Simulation summary

crystal  symmetry  case  functional  remark  calculated bandgap [eV]  experiment
InAl5As6  Pm  -  HSE06@PBE  -  1.96  -
SnAu2SrS4 (010) surface  I222  7.6 Å thick film  PBEsol+D3  -  1.59  -
La3PSe2  C2/m  (010) surface, 19.1 Å film  GGA-PBEsol  -  0.00  -
ordered Mg0.5Zn0.5O (100) surface  P-4m2  14.6 Å thick film  HSE  -  3.48  Mg0.5Zn0.5O (alloy): band gap 4.5 eV (film, metastable solid solution)
TiTaGe  I4/mmm  (001) surface, 7.1 Å film  DFT-LDA  -  0.00  -
Ba2YO3F  P4/nmm  (100) surface, 4.3 Å film  GGA-PBEsol  -  2.77  -
SnCu2S3 (010) surface  Fdd2  5.7 Å thick film  HISS  -  1.10  -
La3AlO  Cmcm  -  HSE  -  0.00  -
AgPdSr2 (010) surface  P2_1/m  6.9 Å thick film  HISS  -  0.00  -
AuPdCa2  -  slab cut parallel to the (010) plane, film thickness ~9 Å, plane indexed on the ordered lattice, Zn replacing the outermost Au atoms  HSE  -  0.00  -
Ag8Y (100) surface  I4/mmm  8.8 Å thick film  r2SCAN+SOC  -  0.00  -
L12 Ni3Ge  Pm-3m  -  TM  -  0.00  -
CoHfSi3  Cmmm  -  r2SCAN+rVV10  -  0.00  -
In4AlPAs4  I-4m2  -  DFT-LDA  doubtful: the gap is so narrow that the bands may be crossed or inverted  0.03  -
NiPt2 (001) surface  I4/mmm  11.0 Å thick film  r²SCAN  -  0.00  -
Mg2SiGePAs3  P1  -  B1WC  -  2.04  -
TaTe2  R3m  nanosheet, 1L nanosheet  DFT-LDA  -  0.00  bulk TaTe2 (C2/m): band gap 0 eV (metallic, no gap)
BaSbAsO6  P312  (11-20) surface, 5.1 Å film  BEEF-vdW  -  2.74  -
Ni3Ga2Al  P4/mmm  -  GGA-PBEsol  -  0.00  -
Ca2Mg10Al3Ga  C2  -  HSE03  -  0.00  -
PdSr2 (001) surface  Pnma  19.3 Å thick film  HSE  -  0.00  -
BiOsSe (010) surface  P2_1/c  6.4 Å thick film  HISS  -  0.78  -
MgIn3Sn2  -  (010) film, about 14 Å thick (on the ordered crystal's own axes), with Ga for the outermost Sn  HSE  -  0.00  -
CdMg3SeTe3  Amm2  -  GGA-PBEsol  -  1.28  -
La6ZnIn5  Cmmm  (010) surface, 16.4 Å film  HSE  -  0.00  -
CuS2  R-3m  (11-20) surface, 12.7 Å film  HISS  -  0.00  bulk CuS2 (Pa-3): band gap 0 eV (a metal, no gap)
Ga4YLaCa2Si4  C2/m  -  HSE  -  0.00  -
WSi3C4 (010) surface  Cm  4.6 Å thick film  r²SCAN  -  0.23  -
PdBaSeS  P2_1/m  -  HSE  -  1.26  -
AuLaS2 (001) surface  Pmma  11.5 Å thick film  r²SCAN  -  1.05  -
RuMnSe2  P-4m2  -  HSE06+D3(BJ)  doubtful  0.00  -
LaAg2Zn  R-3m  -  HSE  -  0.00  -